DFT results

| formula | symmetry | case | method | formation energy [eV atom⁻¹] | expt. |
|---|---|---|---|---|---|
| rutile-type palladium(II) fluoride | - | starting from the rutile prototype | LDA | -1.16 | formation enthalpy = -495 kJ/mol (at 298 K, by solution calorimetry) |
| TaMoSi₂C₄ | P3m1, No. 156 | - | r²SCAN | 0.13 | - |
| Y₂HfIr₃ | P4/mmm, No. 123 | - | r²SCAN | -0.98 | - |
| MnTiVO₄ | Cm, No. 8 | - | PBEsol | -2.25 | - |